Benchmark for Rb2GdGaSi4O12 (C2/c)

### Volume
| source | value | notes |
|---|---|---|
| DFT-r2SCAN | 15.42 Å³/atom | calculated |
| expt. | 15.41 Å³/atom | 293 K, diffraction |